* Mg3HfZr5 (Cm): PBEsol ρ_calc 5.783 g cm⁻³, mean nearest-neighbor separation 3.085 Å, a-axis lattice constant 5.515 Å, cell parameter along the b axis 9.570 Å, unit-cell parameter c 7.916 Å, ∠(a, c) of the conventional cell 103.5 °
* ZnTi5 (P-6m2), on the lattice of MgTi5: PBEsol intrinsic resistivity at 300 K 71.8 uOhm cm
* downeyite (SeO2): optB88-vdW computed electronic band gap 3.58 eV
* pyrochlore Lu2Ge2O7: r²SCAN total (electronic + ionic) dielectric constant 18.3
* tetragonal sodium lithium selenide (NaLiSe) (P4/nmm, tetragonal): vdW-DF-cx (remark: without LO-TO splitting) top zone-centre optical mode 408 1/cm
* rhombohedral Cu8SF6 (R-3, rhombohedral): PBEsol ΔEf -0.79 eV/atom
* Ti2InAl (P4/mmm): r²SCAN volume per atom 17.5 Å3/atom
* trigonal barium bismuth oxide (BaBi2O6) (P-31m, trigonal): SCAN0 computed electronic band gap 3.69 eV [experimental value: optical gap = 2.6 eV (diffuse reflectance)]
* trigonal Al3GaAs2P2 (P3m1, trigonal): r²SCAN computed Eg (direct) 1.907 eV
* monoclinic barium cobalt oxide (Ba3CoO6) (C2/m, monoclinic): r²SCAN density of electronic states g(E) within roughly 0.2 eV on either side of the Fermi level 0.394 states/eV per atom, spin polarization near EF -99.82 %, largest local magnetic moment (spin contribution) 1.826 Bohr magnetons
* monoclinic RbHS (P21/m, monoclinic): PBEsol (remark: without LO-TO splitting) top zone-centre optical mode 2563 1/cm
* Y2CrN (R-3m), -1.5% biaxial strain in the (0001) plane: HSE12s net magnetic moment μ 0.82 μ_B/atom
* tetragonal Al3BN2P2 (P-4m2, tetragonal): PBEsol bulk modulus 152 GPa
* Na2LiN9 (C2/m): HSE06 computed electronic band gap 5.28 eV
* Zr4WCr (P4/mmm), on the lattice of Ta4WCr: BLYP density of electronic states g(E) within roughly 0.2 eV on either side of the Fermi level 1.304 states/eV per atom, spin polarization near EF -6.68 %, largest local magnetic moment (spin contribution) 0.675 Bohr magnetons
* ilmenite-type NbNaO3 (R-3, rhombohedral): HSE06 computed electronic band gap 5.66 eV [experimental value: NbNaO3 (Pbcm): band gap = 3.4 eV (approximate typical value)]
* YGaO2S (P4mm): LDA ΔEf -2.60 eV/atom
* monoclinic AuCuTlRbI4 (C2, monoclinic), uniaxial strain ε = -1% along [100]: r2SCAN+D3(BJ) volume per atom 37.5 Å3/atom
* monoclinic lithium scandium rhodium oxide (Li2ScRhO4) (P2/m, monoclinic): r²SCAN computed Eg (direct) 1.720 eV
* orthorhombic SBr (Aea2, orthorhombic): PET-OMat-S+D3(BJ) (machine-learned potential) (remark: doubtful: it relaxed to a cell whose proportions differ from the given one's by over 8%) volume per atom 28.5 Å3/atom [experimental value: volume = 30.02 Å³/atom (diffraction)]
* tetragonal yttrium gallium aluminum nitride (YGa3Al2N6) (P-4m2, tetragonal): r²SCAN ρ_calc 5.013 g cm⁻³, mean nearest-neighbor separation 1.959 Å, a-axis lattice constant 3.243 Å, unit-cell parameter c 13.73 Å, ⟨dNN⟩ (Y site, 4-fold coordination) 2.199 Å
* tetragonal Mn2Ce2SiGe (P4mm, tetragonal): PBEsol ρ_calc 7.447 g cm⁻³, mean nearest-neighbor separation 2.528 Å, average distance from Si to its 4 nearest neighbors 2.363 Å, average distance from Ge to its 4 nearest neighbors 2.424 Å
* tetragonal beryllium selenide (BeSe) (P4/nmm, tetragonal), uniaxial strain ε = -1% along [100]: LDA computed Eg (direct) 2.340 eV [experimental value: unstrained BeSe (zincblende, F-43m): smallest direct gap = 5.5 eV (direct gap at zone centre)]
* orthorhombic molybdenum vanadium carbide (MoVC) (Cmmm, orthorhombic): r²SCAN computed electronic band gap 0.00 eV [experimental value: MoVC (hexagonal): band gap = 0 eV (a metal, no gap)]